Computed values

When CuIn$_2$ [R3m] is calculated with vdW-DF-cx, the calculated E$_{gap}$ is 0.00 eV.
We ran DFT-PBEsol on Ga2Al2PSb3 [Pm] (+2.25% biaxial strain in the (001) plane, other dimensions held) and found that its average nearest-neighbor distance is 2.552 Å, its min. Ga–1NN distance is 2.418 Å and its distance from gallium to the furthest atom in its first coordination sphere is 2.728 Å.
We ran revPBE on hexagonal diamond Si ((0001) plane strained biaxially by -2.25%) and found that its volume per atom is 19.9 Å3/atom. As measured, unstrained Si (Fd-3m) has a volume of 20.02 Å³/atom (diffraction).
When PbH$_2$ [P4$_1$2$_1$2] is calculated with DFT-r2SCAN (remark: doubtful), the direction-averaged hole mass m$_h$ (harmonic mean) is 2.303 m₀.
When wolframite-type ScTaO$_4$ [P2/c] (-1.5% [001] uniaxial strain) is calculated with DFT-r2SCAN (remark: doubtful), the conduction-band effective mass is 1.65 m₀.
We ran DFT-r2SCAN on PbSb2O6-type CaSb$_2$O$_6$ ((10$\bar{1}$0) plane strained biaxially by +0.8%) and found that its calculated E$_{gap}$ is 3.39 eV. In the lab, unstrained CaSb2O6 (layered structure, P-31m) shows a band gap of 3.6 eV.
When a sheet of Sn$_2$GeMgO$_4$ (-0.8% uniaxial strain along the shortest lattice vector) is calculated with HSE06@PBE (remark: doubtful), the E$_{vac}$ − E$_{CBM}$ is 1.94 eV.
When LiZn [P4$_2$/mmc] is calculated with PBE+D3(BJ) (remark: doubtful: it includes the strain energy of another functional's geometry), the energy per atom referenced to the Fd$\bar{3}$m atomic arrangement is 43.58 meV per atom.
We ran DFT-PBE on ordered Hf$_{0.5}$Zr$_{0.5}$SiO$_4$ [Pmmm] (cell parameters taken from HfZrGe$_2$O$_8$) and found that its calculated smallest direct gap is 1.417 eV.
We ran DFT-PBEsol on ordered Sc$_{0.5}$Ga$_{0.5}$N [P3m1] (cell parameters taken from ScAlN$_2$) and found that its lowest optical-branch frequency at the BZ center (negative for an imaginary mode) is 146.4 cm⁻¹ and its average electronic part of the relative permittivity is 6.538.
When ordered Ga$_{0.75}$Al$_{0.25}$As [Cm] is calculated with DFT (LDA), the formation enthalpy is -0.34 eV/atom.
We ran GW (G0W0@PBEsol) on AlB2N3 [P63mc] (+0.5% biaxial strain in the (0001) plane) and found that its calculated E$_{gap}$ is 5.34 eV.